DFT results

Hf3Zr9O4 (R32) by r2SCAN+rVV10 => D_calc 8.37 g/cc, decomposition energy (negative if stable) 4 meV/atom, cohesive energy 6.87 eV/atom, N(EF) 0.34 per eV per atom
Sn₃O₄ (No. 14) by r2SCAN+rVV10 => mean atomic volume 16 A^3/atom
CsNbWN4 (P63) by r²SCAN => mean atomic volume 21 A^3/atom
RbAuCl3 (Pm-3m) by r2SCAN+rVV10 => mean atomic volume 26 A^3/atom
CdZrF₆ (No. 148) by r2SCAN+rVV10 => frequency of the lowest-lying optical mode 89 cm^-1, highest Γ-point phonon frequency including LO–TO splitting 633 cm^-1
LiAlF₄ (No. 15) by r2SCAN+rVV10 => net magnetic moment μ 0.0 μB/atom
CaMgHf₂N₄ (No. 166) by r²SCAN => high-frequency dielectric constant 7.64, frequency of the lowest Γ-point optical mode 64 cm^-1, highest Γ-point phonon frequency including LO–TO splitting 668 cm^-1, frequency of the softest polar mode 143 cm^-1, zero-frequency birefringence 2.88
HfTiN2 (R-3m) by r²SCAN => net magnetic moment μ 0.0 μB/atom
Na₃AuTe₂ (No. 72) by r2SCAN+rVV10 => calculated E_gap 2.4 eV
ZrCd (No. 123) by isotropic Eliashberg theory in PBEsol => Tc (isotropic Migdal–Eliashberg) 0.0 K
BaC₄O₄ (No. 88) by r²SCAN => ε∞ (r2SCAN) 3.20
Ra2PbF6 (Immm) by r²SCAN => formation energy -3.6 eV/atom
RaZn₂As₂ (No. 139) by r2SCAN+rVV10, averaged at 300 K => average effective mass of holes 0.34 m0
ScRhGe (Pnma) by r2SCAN+rVV10 => mean atomic volume 16 A^3/atom
CsIn₃ (No. 119) by HSE06 => calculated smallest direct gap 0.41 eV
InTiTaO₆ (No. 14) by HSE06 => net magnetic moment μ 0.0 μB/atom
CsTa(PO₄)₂ (No. 147), gap: G0W0 by the Bethe-Salpeter equation (on r2SCAN's bands) => BSE binding energy of the lowest singlet exciton 1.520 eV, energy offset ΔE of the lowest optically bright exciton from the lowest singlet state 223 meV, offset above S1 of the lowest singlet exciton that is not optically dark 153 meV, total oscillator strength of the lowest bright exciton 0.56 per nm³, polarization-maximized oscillator strength of the lowest bright excitonic transition 0.8 per nm³, ΔEST 138.6 meV
La5ScAl2 (Amm2) by PBEsol => D_calc 5.93 g/cc, N(EF) 1.33 per eV per atom
Ca₂La₂Sb₃ (No. 199) by r²SCAN => formation energy -1.3 eV/atom
TaPt₃ (No. 11) by r2SCAN+rVV10 => mean atomic volume 15 A^3/atom; vs experiment: volume 15.35 Å³/atom (diffraction)
beta-TeI by the Wannier-Mott model (on r2SCAN's masses and permittivity) => exciton radius in the hydrogenic Wannier-Mott model 16.1 angstrom, Wannier-Mott exciton binding energy 0.043 eV
antifluorite Rb₂O by r2SCAN+rVV10 => formation energy -1.1 eV/atom; vs experiment: formation enthalpy -339 kJ/mol (298 K)
SrHgCl₄ (No. 121) by r2SCAN+rVV10 => net magnetic moment μ 0.0 μB/atom
NbRh (No. 123) by PBEsol => electrical resistivity at 300 K 14 uOhm cm